Simulation summary

HISS predicts that ReNb2ZrS8 (P3m1) (+1.6% biaxial strain in the (0001) plane) has a total magnetic moment per atom of 0.16 μB/atom.

rigid-ion Morse (force field) gives alpha-quartz GeO2 (P3121) (-1.5% biaxial strain in the (0001) plane) (remark: without LO-TO splitting) a highest optical phonon frequency at Γ of 1038 cm^-1. As measured, unstrained GeO2 (P3121) has a highest zone-centre phonon of 960 cm⁻¹ (Raman).